First-principles data

## SnPb3Se4 (#166), -3% biaxial strain in the (0001) plane
GFN1-xTB (tight binding) results
lowest zone-center optical phonon frequency (negative if imaginary): -39.25 cm⁻¹

## Sc6SiGeC2 (Fm-3m)
r2SCAN meta-GGA results
average volume per atom: 17.3 Å3/atom

## IrCu2Ti (#225)
r2SCAN meta-GGA results
formation energy from the elements: -0.17 eV atom⁻¹

## VNa2KO4 (#121), at 5 GPa
vdW-DF3-opt2 results
lowest zone-center optical phonon frequency (negative if imaginary): 143.4 cm⁻¹

## Al3GaInN5 (#44)
DFT-LDA results
remark: doubtful
harmonic mean of the directional hole effective masses: 0.593 m0

## Ir6RuTi (#123)
AM05 results
average volume per atom: 13.9 Å3/atom

## PdFr2H6 (#225), at 2 GPa
r2SCAN meta-GGA results
lowest zone-center optical phonon frequency (negative if imaginary): 52.69 cm⁻¹
mean high-frequency relative permittivity: 2.975
direction-averaged n(0): 1.725
birefringence (ne − no): 0.000

## Ca2Ge2PAs3 (#5)
B3PW91 results
average volume per atom: 25.4 Å3/atom

## CdCaSrAsSb (#36), +2% uniaxial strain along [100]
HSE06 hybrid DFT results
lowest zone-center optical phonon frequency (negative if imaginary): 50.23 cm⁻¹

## InCuSSe (#24), -2.25% uniaxial strain along [001]
r2SCAN meta-GGA results
calculated band gap Eg: 0.17 eV
measured: unstrained InCuSSe (alloy, I-42d): band gap 1.2 eV

## PbGeTe4 (#97), +0.5% biaxial strain in the (001) plane
r2SCAN meta-GGA results
density of states within about 0.2 eV of the Fermi energy: 0.121 states/eV per atom
strain energy per atom: 0.418 meV atom⁻¹
mean in-plane normal stress in the tension-positive convention: 0.440 GPa

## RhMo (#123)
HSE06 hybrid DFT results
remark: doubtful: it includes the strain energy of another functional's geometry
formation energy from the elements: -0.23 eV atom⁻¹